D019 WIr3; PBEsol; unit-cell parameter a 5.487 Å; unit-cell edge length c 4.385 Å; vs measured: a = 5.496, c = 4.39 Å (diffraction)
AgCd2GaS4 (Pmn21, orthorhombic), S-site O (O_S) (site 3 of 3), 1/16 substitution; HSE06; unit-cell parameter a 8.250 Å; b 6.864 Å; unit-cell edge length c 6.584 Å; ΔV/V (per-atom volumes) -1.576 %